La-Ga compound LaGa in P21/m, monoclinic; HSE06; calculated band gap: 0.0 eV
CaWO4 in I41/a, at 12 GPa; r2SCANh; calculated band gap: 5.4 eV
Ni5Al in Cmmm; HSE12s (remark: doubtful: the cell isn't fully relaxed); calculated band gap: 0.0 eV
Nb-W compound Nb4W in I4/m, tetragonal, biaxial ε_∥ = +0.75%, (001) plane; rev-vdW-DF2; calculated band gap: 0.0 eV
ScAlN2 in P3m1, -2.25% uniaxial strain along [11-20]; DD-PBE0; calculated band gap: 4.4 eV
O2 Si1 in C2221, orthorhombic, uniaxially strained by +4.5% along [001]; TASK (remark: doubtful: the cell's symmetry or starting geometry may have kept it from a lower structure); calculated band gap: 8.6 eV [lab value: unstrained O2 Si1 (phase not stated): band gap 9.0 eV (indirect)]
Te3SeO8 in Ama2; HSE06+D3(BJ); calculated band gap: 4.5 eV
GeSi7 in I-42m; LDA; calculated band gap: 0.4 eV
Nb2Mn3Sn in R-3m; HSE06; calculated band gap: 0.0 eV
Fe-Rh-Al compound FeRh3Al2 in P4/mmm, tetragonal, uniaxially strained by -3% along [100]; HSE06; calculated band gap: 0.0 eV
Ge1 Mg1 Se2 in R-3m, rhombohedral; AM05; calculated band gap: 0.7 eV
Cd2SnO4 in C2/m; HSE06; calculated band gap: 2.0 eV
Ta-Co-Ir compound Ta10CoIr in C2/m, monoclinic; PBEsol (remark: doubtful: it relaxed to a cell whose proportions differ from the given one's by over 8%); calculated band gap: 0.0 eV
γ-GaSe, uniaxially strained by +1% along [1-100]; HSE06+D3; calculated band gap: 1.8 eV [lab value: unstrained GaSe (R3m): band gap 2.0 eV]
nickel gold silicide (NiAu2Si) in I4/mmm, tetragonal; HSE06; calculated band gap: 0.0 eV
HgZnGe2Bi4 in I-4; HSE12s; calculated band gap: 0.0 eV